First-principles data

crystal  space group  method  remark  result  measured
Cd4As2Br3  Pa-3  r2SCAN0  -  formation energy -0.71 eV/atom  -
ilmenite iron titanium trioxide  R-3  r2SCAN+D3  -  spin moment of Fe 3.50 μB  ordered moment = 4 μB (for Fe, approximate, neutron diffraction)
Mn3B4  Immm  r2SCAN+D3  -  lattice constant a 2.934 Å; lattice constant b 2.987 Å; lattice constant c 12.832 Å  a = 2.96, b = 3.032, c = 12.86 Å (diffraction, on the paper's own axes)
Ba8Sn4S15  Pca21  BLYP  it relaxed far from the starting structure  formation energy -1.54 eV/atom  -
indium mononitride  -  r2SCAN+D3  -  theoretical least direct gap 0.09 eV  band gap = 0.7 eV (300 K, direct)
delafossite LaCuO2  R-3m  PBE0  without LO-TO splitting  highest zone-center phonon 644 cm-1  highest zone-centre phonon = 652 cm⁻¹ (3-layer polytype, powder, Raman)
CoPt3  Pm-3m  DFT-PBE  -  bulk modulus 231 GPa  -
wulfenite (lead molybdenum oxide)  -  vdW-DF3-opt2  -  bulk modulus 74 GPa  bulk modulus = 71 GPa